First-principles data

When Sc<sub>2</sub>MoC<sub>3</sub> (space group P-3m1) is calculated with DFT-r2SCAN, the volume is 11.6 Å³ per atom.

We ran DFT-r2SCAN on Nb<sub>8</sub>Mo<sub>6</sub>O<sub>7</sub> (space group P4/mmm) and found that its volume is 13.5 Å³ per atom.

When Th(CN2)2 (space group Fddd) is calculated with DFT-r2SCAN, the volume is 13.1 Å³ per atom.

We ran r2SCAN+rVV10 on sodium lanthanum oxide (NaLaO<sub>2</sub>) (space group I4<sub>1</sub>/amd) and found that its volume is 16.2 Å³ per atom.

We ran r2SCAN+rVV10 on LiBC (space group P63/mmc) and found that its volume is 7.5 Å³ per atom.

We ran DFT (LDA) on Cr3S4-type tricobalt tetraselenide and found that its volume is 14.9 Å³ per atom. Measurements on Co3Se4 (C2/m) find a volume of 16.40 Å³/atom (diffraction).

We ran DFT-r2SCAN on Ta<sub>6</sub>PtAl (space group Pm-3) and found that its volume is 17.2 Å³ per atom.

We ran optB86b-vdW on titanium dichloride (TiCl<sub>2</sub>) (space group P-3m1) and found that its volume is 19.2 Å³ per atom.

We ran r2SCAN+rVV10 on SrSbO<sub>2</sub>I (space group Cmcm) and found that its volume is 21.8 Å³ per atom.

When hafnium monosulfide (HfS) (space group I4<sub>1</sub>md) is calculated with DFT-r2SCAN, the volume is 17.1 Å³ per atom.

When Mg<sub>2</sub>IrTcO<sub>6</sub> (space group P1) is calculated with DFT-r2SCAN, the volume is 10.5 Å³ per atom.

We ran r2SCANh on rhodium vanadate (RhVO<sub>4</sub>) (space group Pnc2) and found that its volume is 9.9 Å³ per atom.

We ran DFT-r2SCAN on NiCrO<sub>2</sub> (space group P2<sub>1</sub>/m) and found that its volume is 10.8 Å³ per atom.

When Rb<sub>3</sub>Sb<sub>2</sub>Br<sub>9</sub> (space group P-3c1) is calculated with r2SCAN+rVV10, the volume is 35.7 Å³ per atom. When Rb3Sb2Br9 (P-3m1) is measured, the volume is 37.89 Å³/atom (diffraction).

When Y7O6F9 (space group P2/c) (no spin) is calculated with DFT-r2SCAN, the volume is 13.2 Å³ per atom.

When Ti<sub>2</sub>FeNiAs<sub>2</sub> (space group I-42d) is calculated with DFT-r2SCAN, the volume is 14.6 Å³ per atom.

When TiSe<sub>2</sub>S (space group P2<sub>1</sub>/m) is calculated with vdW-DF-cx, the volume is 19.9 Å³ per atom.

When Ti3GeO8 (space group P2) is calculated with DFT-HSE06, the volume is 9.8 Å³ per atom.

We ran DFT-r2SCAN on LaIrB (space group P4<sub>2</sub>/mmc) and found that its volume is 20.6 Å³ per atom.

We ran DFT-HSE06 on Na2AgAlAs2 (space group Ibam) and found that its volume is 21.3 Å³ per atom.

We ran DFT-r2SCAN on NaCaTi<sub>2</sub>W<sub>2</sub>Co<sub>4</sub>GeAs<sub>5</sub> (space group Pm) and found that its volume is 17.2 Å³ per atom.

When CsPdTe (space group Pnma) is calculated with DFT-PBEsol, the volume is 38.2 Å³ per atom.

When ZrTaAsS (space group P3m1) is calculated with r2SCAN+rVV10, the volume is 17.5 Å³ per atom.

We ran DFT-r2SCAN on Y<sub>2</sub>SiO<sub>4</sub>(CO<sub>3</sub>) (space group P-1) and found that its volume is 11.4 Å³ per atom. In experiments on Y2SiO4(CO3) (P-1), the volume is 11.28 Å³/atom (diffraction).